First-principles data

At the PBE level, cubic Laves phase ScNi2 shows a density of 6.52 g/cm³, a cohesive energy of 5.07 eV/atom and a states at Fermi level of 0.70 per eV per atom. According to HSE06+D3, InSbO2 (Imma) has a volume of 17.1 Å³ per atom. According to r2SCAN, OsO2F (C2221) has a net moment of 0.00 μB per atom. According to PBE, TaOs2 (Pnma) has an energy of formation of -0.18 eV per atom. According to r2SCAN, Na3H2(BH4) (Cc) has a net moment of 0.00 μB per atom. According to DD-r2SCANH, NaLi3Cl4 (Pm-3m) has an excess of the least direct gap over the band gap by DD-r2SCANH of 0.00 eV. At the r2SCAN level, RbCo4O8 (P-1) shows a density of 5.12 g/cm³, an energy above competing phases of 14 meV/atom, a cohesive energy of 4.58 eV/atom and a states at Fermi level of 0.09 per eV per atom. According to PBE, RbLi4Br5 (P21) has a volume of 29.6 Å³ per atom. At the PBE level, C1b MnPdSb shows an energy of formation of -0.23 eV per atom. According to r2SCAN+U, K4ScCr2F12 (Imma) has a largest atomic moment of 3.07 μB, a magnetisation of 0.00 T and a lead of parallel spins over the best other order of -5 meV per magnetic atom. According to a test of r2SCAN's magnetic order (no splitting calculated), NaRuF4 (Fdd2) has a mean altermagnetic splitting in HSE06 of 0.000 eV. According to r2SCAN+rVV10, AuVCl6 (P-1) has a volume of 22.7 Å³ per atom. At the r2SCAN+rVV10 level, Cr2Mn2Ge2N (I-4m2) shows a volume of 14.1 Å³ per atom. According to r2SCAN+rVV10, Cs2InSbI6 (Fm-3m) has a density of 4.53 g/cm³, an energy above competing phases of 65 meV/atom, a cohesive energy of 2.54 eV/atom and a states at Fermi level of 0.00 per eV per atom. At the r2SCAN level, Co7Pt (P-6m2) shows a volume of 11.4 Å³ per atom. According to r2SCAN+rVV10, Zn(OH)2 (Pna21) has a volume of 8.4 Å³ per atom. Measurements on Zn(OH)2 (P212121) find a volume of 10.65 Å³/atom (50 K, diffraction). At the r2SCAN+U level, CrC2O4 (C2/m) shows an energy of formation of -1.41 eV per atom. According to r2SCAN, Mn3O4 (I41/amd) has a largest atomic moment of 3.89 μB and a magnetisation of 0.00 T. When it is measured, the ordered moment is 4.2 μB (give or take 0.1, for Mn²⁺ on the tetrahedral site, the largest, at 10 K, by neutron diffraction, on a powder of the natural mineral) and the saturation magnetisation is 0.274 T (body-centred tetragonal, 0 K). At the r2SCAN+D4 level, the (010) GeNCl surface (Pca21) shows an ionization potential of 7.76 eV. At the r2SCAN level, Hf2TcRh (Fm-3m) shows a net moment of 0.00 μB per atom. At the HSE06 level, kesterite Cu2ZnSiS4 (I-4) shows an energy of formation of -0.70 eV per atom. At the r2SCAN level, Cs4NaAu5 (Amm2) shows an energy of formation of -0.29 eV per atom. At the G₀W₀@HSE06 level, half-Heusler TaRuSb shows a least direct gap by G0W0 from HSE06 of 2.15 eV and an excess of the least direct gap over the band gap by G0W0 from HSE06 of 1.12 eV. According to r2SCAN, Hg6Si3Te11 (P1) has a density of 6.49 g/cm³, an energy above competing phases of 50 meV/atom and a cohesive energy of 2.20 eV/atom. At the r2SCAN+rVV10 level, UZrO4Cl2 (Pm) (without spin polarization) shows a density of 5.43 g/cm³ and a cohesive energy of 6.14 eV/atom. According to r2SCAN, SrAgTeF (P4/nmm) has a net moment of 0.00 μB per atom. At the PBE level, TmPd5In3 (P3m1) shows a volume of 18.2 Å³ per atom. At the r2SCAN level, HfAuSi (Pnma) shows a density of 13.16 g/cm³, an energy above competing phases of 33 meV/atom, a cohesive energy of 5.39 eV/atom and a states at Fermi level of 0.38 per eV per atom. According to r2SCAN, Mg4CdPbBi2 (R3m) has a density of 6.25 g/cm³, an energy above competing phases of 41 meV/atom, a cohesive energy of 2.11 eV/atom and a states at Fermi level of 0.07 per eV per atom. According to r2SCAN, Sr2MnSbO6 (I4/m) has a density of 5.97 g/cm³, an energy above competing phases of -13 meV/atom and a cohesive energy of 5.13 eV/atom. At the r2SCAN level, NaMnSi (P4/nmm) shows a volume of 20.1 Å³ per atom. At the r2SCAN level, Cs2FeVO5 (Imma) shows an energy of formation of -2.22 eV per atom.